Q: What does PET-OMAD-S (machine-learned potential) give for the (110) surface of WRu2Ga in P4/mmm (t_film = 4.2 Å)?
A: The surface energy is 2.24 J/m2.

Task: estimate the r²SCAN result for Cu8Al3 in C2/m.
Answer: volume 12.1 Å³/atom

Task: estimate the GGA-PBEsol result for Li substituting for Ga in Hf5Ga in Cmmm (1 in 6).
Answer: substitution energy 1.99 eV

Q: What does GGA-PBEsol give for NaH in Fm-3m?
A: The shear modulus (Hill average) is 20.40 GPa, the Young's modulus (Hill average) is 47.79 GPa, the elastic constant C11 is 47.88 GPa, the elastic constant C12 is 12.40 GPa, the elastic constant C44 is 22.40 GPa and the Poisson's ratio (Hill average) is 0.171.

When LaInO3 (Pnma) is measured, the volume is 13.97 Å³/atom (295 K, diffraction).
Q: What does r²SCAN give for orthorhombic lanthanum indium oxide in Pnma?
A: The volume is 14.1 Å³/atom.

Task: estimate the DFT-LDA result for a vanadium dopant on a Nb site in NbAu2 in P6/mmm (1 of 9 replaced) (remark: doubtful).
Answer: net spin moment of the cell 0.677 μB

Q: What does MS-PBEl give for Ti3B4 in Immm (remark: doubtful: it includes the strain energy of another functional's geometry)?
A: The energy of formation is -0.94 eV/atom.

Q: What does HSE give for the (100) surface of YZrBi in I4/mmm (t_film = 8.5 Å) (remark: doubtful: it includes the strain energy of another functional's geometry)?
A: The surface energy is 1.30 J/m2.